{"formula": "Rb2NdPuTe4", "sg": "P2/m", "xc": "hybrid DFT (HSE06)", "remark": "4f levels left out", "calculated band gap [eV]": 1.90}
{"formula": "LiAlS₃O₆Cl₄", "sg": "Pnma", "xc": "r²SCAN+rVV10", "bulk modulus B0 [GPa]": 13}
{"formula": "rubidium strontium neptunium oxide (Rb₂SrNp₂O₇)", "sg": "I4/mmm", "xc": "DFT (r2SCAN)", "conduction-band effective mass parallel to the ab plane [mₑ]": 1.6}
{"formula": "Y3ZnAl3", "sg": "C2/m", "xc": "DFT (r2SCAN)", "resistivity–mean free path product along the worst axis [×10⁻¹⁶ Ω m²]": 35.7, "current spin polarization [%]": 16}
{"formula": "lithium lanthanum indium chloride (LiLaIn₂Cl₆)", "sg": "C2/m", "xc": "r²SCAN+rVV10", "electron effective mass [mₑ]": 0.58}
{"formula": "C₆H₁₈F₄GeP₂", "sg": "P2₁/c", "xc": "r²SCAN+rVV10", "cell volume per atom [Å3/atom]": 9.2, "experiment": "volume 9.65 Å³/atom (100 K, diffraction)"}
{"formula": "Y₂RuRh intermetallic", "sg": "Fm3̄m", "case": "Ru-99 Moessbauer spectrometry", "xc": "DFT (r2SCAN)", "Ru IS vs. Ru metal [mm/s]": -0.23, "Ru quadrupole coupling constant [mm/s]": 0.00}
{"formula": "Ge₃SeS₂", "sg": "P2₁/m", "xc": "r²SCAN+rVV10 shifted to the HSE06 gap", "calculated optical absorption onset relative to Eg [eV]": 0.43, "absorption threshold for vertical transitions at α = 10 μm⁻¹ [eV]": 2.06, "direct absorption coefficient at 589 nm [per μm]": 11, "ideal solar cell efficiency for a 0.5 μm thick absorber with direct absorption only [%]": 18.8}
{"formula": "Mn₄Co₄GeSi₃", "sg": "Pm", "xc": "DFT (r2SCAN)", "saturation magnetisation μ_0M_s [T]": 1.26, "spin polarisation P(EF) [%]": 41}
{"formula": "TiMn₄Sn intermetallic", "sg": "F4̄3m", "xc": "DFT (r2SCAN)", "real dielectric function ε1(633 nm)": -8.0, "ε2 at 633 nm": 30}
{"formula": "LaCoAsN", "sg": "P4/nmm", "xc": "DFT (r2SCAN)", "shear modulus [GPa]": 78.0, "E [GPa]": 198, "Poisson ratio": 0.27, "density ρ [g/cm³]": 7.55, "incompressibility K [GPa]": 141, "elastic anisotropy index Aᵁ": 0.08}
{"formula": "Hf₂ZrCo₂Pd₂As₄", "sg": "Pm", "xc": "hybrid DFT (HSE06)", "calculated band gap [eV]": 0.00}
{"formula": "In₄GeSb₂Po", "sg": "I4̄2m", "xc": "r²SCAN+rVV10", "magnitude of CQ(Ge) [MHz]": 4.04, "highest Ge NQR frequency [MHz]": 0.674, "Vzz(Sb) [×10²¹ V/m²]": 0.57, "electric field gradient asymmetry η at the antimony nucleus": 0.00, "magnitude of CQ(Sb) [MHz]": 7.50, "highest Sb NQR frequency [MHz]": 2.25}
{"formula": "Ti₂PTe₂", "sg": "R3̄m", "xc": "r²SCAN+rVV10", "Im ε_inter at ħω = 3 eV": 19, "Im ε_inter at ħω = 5 eV": 7.3}
{"formula": "Ca2YGaO", "sg": "P4/mmm", "xc": "DFT (r2SCAN)", "lightness in the CIE L*a*b* color space": 74, "redness (a*)": 1, "CIE b*": -2, "chroma in the CIE L*a*b* colour space": 2}
{"formula": "La₆CoRuIn₂ intermetallic", "sg": "Fm3̄m", "xc": "DFT (r2SCAN)", "ΔHf [eV per atom]": -0.36}